Simulation summary

At the r²SCAN level, rutile WO2 in P42/mnm shows a density of states N(E) averaged over approximately EF ± 0.2 eV of 0.241 states/eV per atom.
According to MS2, PtRu2CoSi4 in #6 has a theoretical bandgap of 0.00 eV.
According to PBE, quartz-type BeF2 in #152 has a formation energy from the elements of -3.26 eV atom⁻¹. Experiment gives it a formation enthalpy of -1027 kJ/mol (298 K, Kubaschewski thermochemical tables).
According to rev-vdW-DF2, PbHfCO in #156 (P = 3 GPa) has a volumetric strain of -3.397 %.
According to PBE+D3(BJ), WMoSe4 in P-6m2 (+2.4% biaxial strain in the (0001) plane) has a minimum optical phonon frequency ω_min at the Γ point (imaginary modes negative) of 26.91 1/cm.
At the LDA level, NiCdPb8 in #21 (lattice parameters set to NiCdSn8 values) shows a theoretical bandgap of 0.00 eV.
According to GFN1-xTB (tight binding), 2H-WSe2 in #194 (-2.25% (0001) biaxial strain) (remark: without LO-TO splitting) has a maximum zone-center phonon frequency (no LO-TO splitting) of 318 1/cm. Experiment gives unstrained WSe2 (P63/mmc) a highest zone-centre phonon of 310 cm⁻¹ (resonant Raman scattering).
According to SevenNet-l3i5 (machine-learned potential), SrCaFe2O6 in #123 (-3% (100) biaxial strain) has a strain energy of 14.69 meV/atom and an average in-plane stress (σxx + σyy)/2 (tensile > 0) of -7.119 GPa.
At the r²SCAN level, Ca2CdGeO5 in #25 shows an average volume per atom of 20.0 Å^3/atom.
At the PBE level, Hf3ZrNb2N6 in #156 shows an average volume per atom of 11.5 Å^3/atom.
At the SevenNet-0 (machine-learned potential) level, AgCuAs2S2 in #31 shows an average volume per atom of 21.9 Å^3/atom.
At the r²SCAN level, TiVSi4 in F222 (-1% biaxial strain in the (100) plane) shows a longest Si–neighbour distance in the first coordination sphere of 2.741 Å and a strain perpendicular to the (100) plane of 0.323 %.
According to PBEsol, PdAu2InSn in #156 has a density of states N(E) averaged over approximately EF ± 0.2 eV of 0.323 states/eV per atom.
According to PBEsol, TiNi in #187 has a density of states N(E) averaged over approximately EF ± 0.2 eV of 1.369 states/eV per atom and a ⟨vF⟩ of 2.162 10⁵ m/s.
At the vdW-DF level, InScN2 in P3m1 (on the lattice of InGaN2) shows a theoretical bandgap of 0.85 eV.
At the RPBE level, Zr3Mo3GaSn in #146 (P = 3 GPa) shows a theoretical bandgap of 0.00 eV.
According to PET-OMAD-S (machine-learned potential), InGaPAs in #160 (remark: without LO-TO splitting) has a maximum zone-center phonon frequency (no LO-TO splitting) of 336 1/cm.
According to PBEsol, ZnNi3O4 in R-3m has an average volume per atom of 9.0 Å^3/atom.
At the rev-vdW-DF2 level, CoPt2NiSi2 in #160 (P = 10 GPa) shows an average volume per atom of 13.2 Å^3/atom.
According to PBEsol, GaB2PAs2 in P3m1 has a formation energy from the elements of 0.03 eV atom⁻¹.
At the CHGNet 0.3.0 (machine-learned potential) level, K2Se3 in #36 (remark: doubtful: it relaxed to a cell whose proportions differ from the given one's by over 8%) shows an average volume per atom of 33.7 Å^3/atom. As measured, K2Se3 (Cmc21) has a volume of 30.89 Å³/atom (diffraction).
At the PBE+D3(BJ) level, rock salt ScSe in #225 shows a formation energy from the elements of -1.68 eV atom⁻¹.
At the PBE level, YNb3C3 in P-6m2 (+1.5% biaxial strain in the (0001) plane) shows a density of states N(E) averaged over approximately EF ± 0.2 eV of 1.013 states/eV per atom, a strain energy of 6.388 meV/atom and an average in-plane stress (σxx + σyy)/2 (tensile > 0) of 1.813 GPa.
At the PBEsol level, TiSiC2 in #186 (-1.5% (0001) biaxial strain) shows a strain energy of 7.105 meV/atom and an average in-plane stress (σxx + σyy)/2 (tensile > 0) of -6.507 GPa.